Q: What does DFT (PBEsol) give for hexagonal Ta$_{3}$Al$_{3}$C$_{5}$ in P6$_{3}$/mmc, hexagonal (+0.5% uniaxial strain along [1-100])?
A: The volume per atom is 11.1 Å3/atom.

Q: What does r2SCAN meta-GGA give for rhombohedral Na$_{2}$BiSbO$_{6}$ in R3, rhombohedral (+1% biaxial strain in the (0001) plane)?
A: The volume per atom is 13.8 Å3/atom.

Task: estimate the r2SCAN meta-GGA result for hexagonal MgRh$_{6}$P$_{4}$ in P$\bar{6}$m2, hexagonal (+1% biaxial strain in the (0001) plane).
Answer: volume per atom 13.8 Å3/atom
When unstrained MgRh6P4 (P-6m2) is measured, the volume is 13.69 Å³/atom (diffraction).

Task: estimate the DFT-LDA result for orthorhombic ordered Zr$_{0.25}$Ti$_{0.75}$O$_{2}$ in Cmmm, orthorhombic.
Answer: volume per atom 10.6 Å3/atom

Q: What does DFT (PBEsol) give for B20 OsSi?
A: The volume per atom is 13.4 Å3/atom.
In the lab, it shows a volume of 13.22 Å³/atom (diffraction).

Q: What does DFT (PBE) give for monoclinic PtNi$_{3}$Si$_{4}$ in Pm, monoclinic (-1.2% biaxial strain in the (010) plane)?
A: The volume per atom is 12.9 Å3/atom.

Task: estimate the SevenNet-0 (machine-learned potential) result for tetragonal Zr$_{2}$N$_{2}$O in I4/mmm, tetragonal.
Answer: volume per atom 18.3 Å3/atom

Q: What does PBE+D3(BJ) give for CuSb2GaTe5 in P3m1 (+3.6% biaxial strain in the (0001) plane)?
A: The volume per atom is 27.6 Å3/atom.

Q: What does DFT (PBE) give for O3-NaCrO$_{2}$?
A: The volume per atom is 10.6 Å3/atom.

Q: What does EAM (force field) give for rhombohedral NiFe in R$\bar{3}$m, rhombohedral (-0.5% uniaxial strain along [0001])?
A: The volume per atom is 11.2 Å3/atom.
Experiment gives unstrained NiFe (P4/mmm) a volume of 11.49 Å³/atom (diffraction).

Q: What does r2SCAN+rVV10 give for orthorhombic Si$_{2}$CGe in Pmm2, orthorhombic?
A: The volume per atom is 15.4 Å3/atom.

Task: estimate the SevenNet-0 (machine-learned potential) result for monoclinic Ge$_{2}$Sb$_{2}$S$_{2}$Te$_{3}$ in Cm, monoclinic (at 2 GPa).
Answer: volume per atom 27.7 Å3/atom